- CsSbI6 (R-3m): PET-OMat-S (machine-learned potential) G_VRH 4.40 GPa, modulus of elasticity (Hill average) 11.33 GPa, Poisson's ratio νH in the Hill approximation 0.288, vL (polycrystal) 1.822 km s⁻¹, S-wave velocity of the polycrystalline material 0.994 km s⁻¹, Debye temperature from elastic constants 91.20 K
- PtAg2Cu4 (I4/mmm): EAM (force field) (remark: doubtful: it relaxed to a cell whose proportions differ from the given one's by over 8%) G_VRH 28.03 GPa, modulus of elasticity (Hill average) 77.35 GPa, c11 160.1 GPa, c12 62.84 GPa, c13 97.18 GPa, c33 133.5 GPa
- MgCdSn2P4 (I-4): PET-OMat-S+D3(BJ) (machine-learned potential) G_VRH 28.59 GPa, modulus of elasticity (Hill average) 74.18 GPa, c11 85.17 GPa, c12 48.80 GPa, c13 49.62 GPa, c33 82.40 GPa
- ordered AlP0.6Sb0.4 (R3m): PBEsol G_VRH 36.86 GPa, modulus of elasticity (Hill average) 93.91 GPa, c11 124.1 GPa, c12 43.11 GPa, c13 37.44 GPa
- MgCdZn2S4 (P3m1): PET-OMat-S+D3(BJ) (machine-learned potential) G_VRH 22.93 GPa, modulus of elasticity (Hill average) 61.63 GPa, c11 95.21 GPa, c12 51.60 GPa, c13 45.21 GPa, c33 119.0 GPa
- ZnTl2 (I4/mcm): PET-OMat-S (machine-learned potential) G_VRH 9.36 GPa, modulus of elasticity (Hill average) 25.44 GPa, c11 42.74 GPa, c12 24.99 GPa, c13 23.44 GPa, c33 42.18 GPa
- Au2CdGeTe4 (I-4): SevenNet-l3i5 (machine-learned potential) G_VRH 10.06 GPa, modulus of elasticity (Hill average) 28.04 GPa, c11 51.99 GPa, c12 39.65 GPa, c13 40.00 GPa, c33 52.44 GPa
- CdHg6S7 (R3m): Stillinger-Weber (force field) G_VRH 26.31 GPa, modulus of elasticity (Hill average) 69.84 GPa, c11 105.8 GPa, c12 49.75 GPa, c13 46.55 GPa, c33 109.9 GPa
- TiNb2Al2 (P4/mbm): MACE-MPA-0 (machine-learned potential) G_VRH 82.74 GPa, modulus of elasticity (Hill average) 215.8 GPa, c11 285.6 GPa, c12 112.6 GPa, c13 156.6 GPa, c33 228.3 GPa
- SrAcAlO4 (I4mm): PBEsol G_VRH 78.54 GPa, modulus of elasticity (Hill average) 200.9 GPa, c11 247.5 GPa, c12 96.29 GPa, c13 114.2 GPa
- InYO2 (R-3m): SevenNet-l3i5 (machine-learned potential) G_VRH 32.32 GPa, modulus of elasticity (Hill average) 85.97 GPa, c11 119.0 GPa, c12 48.55 GPa, c13 53.36 GPa, c33 250.4 GPa
- CsRb4AgO2Te (P4/mmm): PBEsol G_VRH 9.34 GPa, modulus of elasticity (Hill average) 24.48 GPa, c11 37.46 GPa, c12 9.54 GPa, c13 13.47 GPa, c33 48.26 GPa
- CuAl2Se4 (I-42m): PET-OMAD-S (machine-learned potential) G_VRH 14.68 GPa, modulus of elasticity (Hill average) 39.29 GPa, c11 56.89 GPa, c12 44.76 GPa, c13 28.05 GPa, c33 53.73 GPa
- CaPdAuGa (R3m): PBEsol G_VRH 26.23 GPa, modulus of elasticity (Hill average) 68.91 GPa, c11 138.9 GPa, c12 75.09 GPa, c13 34.95 GPa, c33 59.93 GPa
- antifluorite Mg2Ge (Fm-3m): r²SCAN G_VRH 50.13 GPa, modulus of elasticity (Hill average) 116.2 GPa, c11 125.7 GPa, c12 22.32 GPa, c44 49.13 GPa, Poisson's ratio νH in the Hill approximation 0.159; vs measured: shear modulus 46.9 GPa (single crystal, isotropic average of measured single-crystal elastic constants), C11 118 GPa (single crystal, 298 K, adiabatic), C12 23 GPa (single crystal, 298 K, adiabatic), C44 46.5 GPa (sound velocities)
- Ti4GeC2Sb (P-6m2): PET-OMAD-S (machine-learned potential) G_VRH 91.43 GPa, modulus of elasticity (Hill average) 227.5 GPa, c11 251.2 GPa, c12 94.15 GPa, c13 93.17 GPa, c33 272.2 GPa
- MgCdBe4Te6 (P3m1): SevenNet-0 (machine-learned potential) G_VRH 14.21 GPa, modulus of elasticity (Hill average) 38.59 GPa, c11 64.02 GPa, c12 34.33 GPa, c13 31.45 GPa, c33 88.62 GPa
- Sr2Ag3Al (Cm): PET-MAD-S 1.6 (machine-learned potential) G_VRH 19.17 GPa, modulus of elasticity (Hill average) 49.72 GPa, Poisson's ratio νH in the Hill approximation 0.297, vL (polycrystal) 3.405 km s⁻¹, S-wave velocity of the polycrystalline material 1.831 km s⁻¹, Debye temperature from elastic constants 206.9 K
- Au5Ge (C2/m): PET-OMat-S (machine-learned potential) G_VRH 6.56 GPa, modulus of elasticity (Hill average) 19.31 GPa, Poisson's ratio νH in the Hill approximation 0.472, vL (polycrystal) 2.765 km s⁻¹, S-wave velocity of the polycrystalline material 0.638 km s⁻¹, Debye temperature from elastic constants 82.55 K
- YHfZr (P3m1): SevenNet-l3i5 (machine-learned potential) G_VRH 18.38 GPa, modulus of elasticity (Hill average) 50.98 GPa, c11 111.6 GPa, c12 60.97 GPa, c13 54.61 GPa, c33 111.2 GPa
- AuInGa2 (P4/mmm): PET-OMat-S (machine-learned potential) G_VRH 5.13 GPa, modulus of elasticity (Hill average) 14.82 GPa, c11 51.07 GPa, c12 47.43 GPa, c13 31.60 GPa, c33 73.10 GPa
- ZnPdP (F-43m): MACE-MPA-0 (machine-learned potential) G_VRH 5.68 GPa, modulus of elasticity (Hill average) 16.73 GPa, c11 107.7 GPa, c12 95.76 GPa, c44 5.50 GPa, Poisson's ratio νH in the Hill approximation 0.472
- ZnTl2Se4 (P-42m): PET-OMAD-S (machine-learned potential) G_VRH 16.77 GPa, modulus of elasticity (Hill average) 43.04 GPa, c11 46.92 GPa, c12 24.99 GPa, c13 27.58 GPa, c33 44.01 GPa
- BaBi (P-62m): PBEsol G_VRH 13.06 GPa, modulus of elasticity (Hill average) 33.99 GPa, c11 43.11 GPa, c12 25.53 GPa, c13 18.54 GPa, c33 45.21 GPa